Simulation summary

Compound & Space group & experiment & Functional & Remark & Result \\
\hline
4H-ZnS & P63mc & ZnS (F-43m): shear modulus = 30.9 GPa (isotropic average of measured elastic constants); ZnS (zinc blende, F-43m): Young's modulus = 74.5 GPa & PBEsol & - & isotropic shear modulus μ (Hill approximation) 34.43 GPa; Hill Young's modulus E_H 90.18 GPa; elastic stiffness c11 128.4 GPa; elastic stiffness c12 60.31 GPa; elastic stiffness c13 47.25 GPa \\
palladium silicide & Fm-3m & Pd2Si (P-62m): formation enthalpy = -240.2 kJ/mol & PBE & - & formation energy from the elements -0.61 eV per atom \\
scheelite-type barium tungstate & - & - & PBEsol & doubtful & Θ_D (elastic) 259.0 K \\
Mo2TiNb & Fm-3m & - & LDA & - & formation energy from the elements -0.12 eV per atom \\
YNi2 & Fd-3m & YNi2 (F-43m): Debye temperature = 295 K (polycrystal, calorimetric, Cp/T against T² below 4 K) & LDA & - & Poisson's ratio (Voigt–Reuss–Hill average) 0.328; longitudinal sound velocity v_l (polycrystalline) 5.269 km/s; polycrystalline shear wave velocity 2.666 km/s; Θ_D (elastic) 367.7 K \\
SnPb3Te4 & Pm-3m & - & r2SCAN & doubtful: it includes the strain energy of another functional's geometry & formation energy from the elements -0.43 eV per atom \\
AlGaP2 & P-4m2 & - & PBEsol & without LO-TO splitting & highest Γ-point phonon frequency 436 cm⁻¹ \\
TiMoGe & P3m1 & - & PBE & - & mean atomic volume 16.7 Å3/atom \\
delta-hafnium nitride & - & a = 4.524 Å (B1 (NaCl)), density = 13.8 g/cm³ (NaCl type, X-ray density) & PBEsol & - & cell length a 4.502 angstrom; density ρ 14.02 g/cm^3; average distance from each atom to its closest neighbor 2.251 angstrom; average bond length from Hf to its 6 closest atoms 2.251 angstrom \\
bromargyrite (silver bromide) & - & volume = 24.04 Å³/atom (diffraction) & PBEsol & - & mean atomic volume 22.8 Å3/atom \\
SnSiO4 & I-4 & - & HSE03 & - & calculated lowest direct bandgap 5.044 eV \\
LiKTe & P4/nmm & - & LDA & - & formation energy from the elements -1.12 eV per atom \\